DFT results

* MgZn3O4 [Pmm2, #25], uniaxially strained by +1.6% along [100]: rigid-ion Morse (force field) mean atomic volume 11.8 Å^3/atom
* Cs4TiSnCl12 [P4/mmm, #123], at 1 gigapascals: CHGNet 0.3.0 (machine-learned potential) mean atomic volume 30.7 Å^3/atom
* Co3NiSi8 [I4/mmm], +2.25% biaxial strain in the (001) plane: PBEsol mean atomic volume 12.9 Å^3/atom
* TiO2 (titanium dioxide) [P3221, #154], +0.8% isotropic strain within the (0001) plane: PET-OMAD-S (machine-learned potential) mean atomic volume 19.7 Å^3/atom; vs experiment: unstrained TiO2 (P42/mnm): volume = 10.38 Å³/atom (diffraction)